When Nb2O5 (P2/m) is measured, the shear modulus is 58.5 GPa (polycrystal, 295 K, sonic resonance). When Nb2O5 (phase not stated) is measured, the Young's modulus is 180 GPa (298 K). Nb₂O₅ (niobium pentoxide) (No. 5) was studied in r²SCAN, where its shear modulus G equals 65 GPa and its Young's modulus equals 172 GPa.

Within r²SCAN, Gd2FeN3 (Immm) is found to have a shear modulus G of 113 GPa and a Young's modulus of 281 GPa.

Within r2SCAN+rVV10, W2Te3Se (P63/mmc) is found to have a shear modulus G of 32 GPa and a Young's modulus of 76 GPa.

TaHfBa₂O₆ (No. 164) was studied in r²SCAN, where its shear modulus G equals 105 GPa and its Young's modulus equals 264 GPa.

BiMg2O3(OH)3 (Cm) was studied in r2SCAN+rVV10, where its shear modulus G equals 37.9 GPa and its Young's modulus equals 99.4 GPa.

TaTeSe (Cm) was studied in r2SCAN+D4, where its shear modulus G equals 24 GPa and its Young's modulus equals 60 GPa.

TiSb₂ (titanium diantimonide) (No. 140) was studied in r²SCAN, where its shear modulus G equals 55 GPa and its Young's modulus equals 137 GPa.

WTaTiC₃ (No. 156) was studied in r²SCAN, where its shear modulus G equals 218 GPa and its Young's modulus equals 535 GPa.

Re₃InN₆ (No. 144) was studied in r²SCAN, where its shear modulus G equals 107 GPa and its Young's modulus equals 272 GPa.

MgSO4 (I-4) was studied in r²SCAN, where its shear modulus G equals 8 GPa and its Young's modulus equals 20 GPa.

BaCN₂ (barium cyanamide) (No. 205) was studied in r2SCAN+rVV10, where its shear modulus G equals 14 GPa and its Young's modulus equals 39 GPa.

Within GGA-PBEsol, Sn₃B₂S₆ (No. 166) is found to have a shear modulus G of 15 GPa and a Young's modulus of 39 GPa.